Simulation summary

Task: estimate the HSEsol result for the (001) surface plane of MgO (magnesium oxide) (12.7 Å film).
Answer: computed E$_{g}$ (direct) 5.007 eV
In the lab, bulk MgO (magnesia, Fm-3m) shows a band gap of 7.8 eV.

Task: estimate the DFT-r2SCAN result for chalcopyrite cadmium germanium phosphide in #122.
Answer: computed E$_{g}$ (direct) 1.237 eV
Experiment gives it a band gap of 1.72 eV (chalcopyrite, 298 K, direct).

Task: estimate the PBE0+D3(BJ) result for a film, in (100) orientation, of SrCaTi$_{2}$O$_{6}$ (about 8 Å thick, with Se for the outermost O).
Answer: computed E$_{g}$ (direct) 2.527 eV

Task: estimate the DFT-HSE06 result for a two-dimensional structure of 1T-SnSSe (4 layers) (remark: doubtful: the run may have ended in a false, metastable or unconverged electronic or spin state).
Answer: computed E$_{g}$ (direct) 1.642 eV

Task: estimate the DFT-r2SCAN result for the (010) surface plane of AgCuS (silver copper sulfide) in #63 (13.5 Å film).
Answer: computed E$_{g}$ (direct) 0.918 eV
Experimentally, bulk AgCuS (room-temperature orthorhombic (beta), Cmc21) has a band gap of 0.9 eV (optical diffuse reflectance).

Task: estimate the DFT-r2SCAN result for the (11-20) surface plane of CuPt-ordered GaAlAs$_{2}$ (10.2 Å film).
Answer: computed E$_{g}$ (direct) 1.383 eV

Q: What does HSEsol give for a sheet of HfTiAs2Br2 in Pm (2 layers)?
A: The computed E$_{g}$ (direct) is 1.117 eV.

Task: estimate the optB88-vdW result for a film, in (001) orientation, of AlTaO$_{4}$ (aluminum tantalate) (about 10 Å thick, with Se for the outermost O).
Answer: computed E$_{g}$ (direct) 1.492 eV

Task: estimate the GLLB-SC result for CuSi$_{2}$N$_{3}$ in #36.
Answer: computed E$_{g}$ (direct) 4.630 eV

Task: estimate the HSE03 result for PbSnI$_{6}$ in #146.
Answer: computed E$_{g}$ (direct) 1.173 eV

Q: What does DFT (LDA) give for a film, in (11-20) orientation, of InGaAlAs$_{3}$ (about 8 Å thick (on the ordered crystal's own axes), with P for the outermost As)?
A: The computed E$_{g}$ (direct) is 1.290 eV.

Task: estimate the WC result for the (11-20) surface plane of In$_{2}$GaP$_{2}$Sb in #156 (4.3 Å film).
Answer: computed E$_{g}$ (direct) 1.679 eV

Task: estimate the DFT-r2SCAN result for the (110) surface plane of roquesite (copper indium sulfide) (9.9 Å film).
Answer: computed E$_{g}$ (direct) 0.791 eV
Experiment gives bulk CuInS2 (chalcopyrite, I-42d) a band gap of 1.53 eV (single crystal, 300 K, spectroscopic ellipsometry).

Task: estimate the DFT-PBE result for a two-dimensional structure of bulk Janus 3R-MoSSe (3 layers) (remark: doubtful: the gap is so narrow that the bands may be crossed or inverted).
Answer: computed E$_{g}$ (direct) 0.238 eV

Task: estimate the DFT-HSE06 result for the (001) surface of Li4NF in I41/a (9.8 Å film).
Answer: computed E$_{g}$ (direct) 1.738 eV

Task: estimate the r²SCAN+rVV10 result for Ge$_{6}$Si in #12.
Answer: computed E$_{g}$ (direct) 0.456 eV